Compound	Symmetry	System	Theory	Atomic volume [A^3/atom]	observed
Mg₂CdZn₂O₅	No. 160	-	PW91	13.2	-
WC-type niobium nitride	No. 187	-	PBE	10.9	volume 10.44 Å³/atom (diffraction)
Ca₃MgF₈	No. 65	-	PBE	13.1	-
Fe₂ZrO₄	No. 227	-	PBE	12.0	-
HfZrSn2S8	C2/m	+1% uniaxial strain along [010]	r²SCAN	23.8	-
BiSc₂Ga₃N₆	No. 156	-	PBEsol	11.1	-
Tl₂TaNbO₆	No. 123	-	PBEsol	13.1	-
α2-Ti₃Ga	-	-	LDA	15.3	volume 16.54 Å³/atom (diffraction)
α-LiAlO2	R-3m	+2.4% uniaxial strain along [1-100]	rigid-ion Morse (force field)	8.0	unstrained LiAlO2 (P41212): volume 10.43 Å³/atom (345 K, diffraction)
LiMgIn₂	No. 216	P = 6 GPa	PET-OMAD-S (machine-learned potential)	19.4	-
Sn₇C	No. 215	-	PBE	30.8	-
CoPtNi₂Si₄	No. 11	biaxially strained by -0.8% in the (001) plane	SevenNet-0 (machine-learned potential)	12.8	-
HgTe (mercury telluride)	No. 216	-	PBEsol	34.5	volume 33.85 Å³/atom (diffraction)
HfTiO₄ (hafnium titanate)	No. 12	biaxially strained by +3% in the (010) plane	r²SCAN+D3(BJ)-ATM	13.2	-
SrAl₂ZrO₆	No. 123	-	rigid-ion Morse (force field)	10.2	-
Ge₄SSe₃	No. 74	-	LDA	20.3	-